First-principles data

We ran r²SCAN+rVV10 on Cs3Bi (Fm-3m) and found that its bulk modulus is 12 GPa.
When Zr4CN3 (#166) is calculated with r²SCAN, from the optical spectrum, the plasma energy of the free electrons is 7.00 eV.
When Y6TeO12 (#148) (temperature: 300, mass of: Te, mass: 96.0) is calculated with Boltzmann equation in r²SCAN, with Te's mass set to 96, the mean lattice thermal conductivity at 300 K by the Boltzmann equation in r2SCAN, with one element's mass changed is 6.27 W/(m K), the lattice thermal conductivity in its best direction at 300 K by the Boltzmann equation in r2SCAN, with one element's mass changed is 7.43 W/(m K), the lattice thermal conductivity in its worst direction at 300 K by the Boltzmann equation in r2SCAN, with one element's mass changed is 5.69 W/(m K), the ratio of the best direction's lattice thermal conductivity to the worst's at 300 K by the Boltzmann equation in r2SCAN, with one element's mass changed is 1.30, the mean lattice thermal conductivity with one isotope of each element at 300 K by the Boltzmann equation in r2SCAN, with one element's mass changed is 6.28 W/(m K) and the mean width of the phonons, as a share of their frequency, at 300 K by the Boltzmann equation in r2SCAN, with one element's mass changed is 1.63 %.
When Ag3SbO4 (P4122) is calculated with HSE06 hybrid DFT, the computed least direct gap is 1.45 eV.
When HfPdCu (#107) is calculated with the Boltzmann equation for a metal (r²SCAN, scaled by Ziman's formula, with PBEsol's spin-orbit correction), the phonon-limited resistivity at 77 K by Ziman's formula in r2SCAN, with any correction for spin-orbit coupling is 3.19 μΩ cm.
When BaCdF4 (Cmc21) is calculated with HSE06 hybrid DFT, the computed band gap is 5.97 eV.
When BaDy2S4 (CaFe2O4 type, Pnma) is measured, the density is 5.48 g/cm³ (X-ray density). We ran HSE06 hybrid DFT on BaDy2S4 (#141) and found that its density is 5.04 g/cm³ and its energy above competing phases is 102 meV/atom.
When MgS (Fm-3m) is measured, the highest zone-centre phonon is 240 cm⁻¹ (infrared spectroscopy). When MgS (F-43m) is calculated with r2SCAN meta-GGA (remark: without LO-TO splitting), the highest zone-center phonon is 338 cm⁻¹.